First-principles data

[PBE+U] Eu6Ru12PdZn4 (Im-3m): E_f = 0.24 eV per atom
[r2SCAN] L21 CrCo₂Si: D(E) averaged from about 0.2 eV below to about 0.2 eV above EF = 0.475 states/eV per atom, mean Fermi velocity ⟨vF⟩ = 2.415 10⁵ m/s, degree of spin polarisation around EF = 99.95 %, highest spin moment of any atom = 2.182 μB
[PET-OMat-S (machine-learned potential)] trigonal CaMg₂As₂ (No. 164): c44 = 37.84 GPa, ν (Hill average) = 0.210, speed of sound (longitudinal, polycrystalline) = 5.371 km s⁻¹, polycrystalline shear wave velocity = 3.252 km s⁻¹, elastic Debye temperature θD = 372.2 K
[GFN1-xTB (tight binding)] cubic TiS₂ (No. 227), (001) plane strained biaxially by +2.25%: volume = 19.2 Å³/atom; vs measured: unstrained TiS2 (C2/m): volume = 39.12 Å³/atom (diffraction)
[PBE] cubic ZnMn₂Te₄ (No. 227), (111) plane strained biaxially by -1.5%: computed E_gap = 0.00 eV
[r2SCAN] rhombohedral BaMn₂V₂O₈ (No. 148): highest spin moment of any atom = 4.440 μB
[PBE+U] rhombohedral Ba₂EuGd₄O₉ (No. 146): highest spin moment of any atom = 6.850 μB
[LAK] rhombohedral Ag₂TaSbO₆ (No. 148), [1-100]–[0001] shear strain: +5.4%: computed direct gap Eg,dir = 2.169 eV
[PBE] triclinic Li₂CoTiO₄ (No. 1), P1-ordered (remark: not the ground state): E_f = -2.09 eV per atom
[RPBE] tetragonal LaIrSi₃ (No. 107): computed E_gap = 0.00 eV; vs measured: band gap = 0 eV (a metal, no gap)
[rigid-ion Morse (force field)] orthorhombic Ba₂SnO₄ (No. 62): lowest ω_opt(Γ) (< 0 if imaginary) = -108.2 cm⁻¹
[rVV10] GeSb₂Se₂Te₂, two-dimensional crystal, uniaxial strain of -1.5% parallel to the shortest primitive vector (remark: doubtful): E_vac − E_VBM = 5.92 eV
[PBEsol0] trigonal ordered Ge₀.₂₅Si₀.₇₅ (No. 156), (10-10) plane strained biaxially by -2% (remark: doubtful: the step to a band edge, which was taken from another method's bands, may not hold here): computed direct gap Eg,dir = 1.854 eV
[PBEsol] orthorhombic SnWO₅ (No. 31), P = 6 GPa: volume = 13.6 Å³/atom
[PBE] orthorhombic GaAlPBi (No. 25) (remark: without LO-TO splitting): highest-frequency Γ mode without LO–TO splitting = 366 cm⁻¹
[GW (G₀W₀@PBE)] orthorhombic ordered AlP₀.₇₅As₀.₂₅ (No. 38), lattice fixed to that of Ga₄P₃As: computed direct gap Eg,dir = 2.177 eV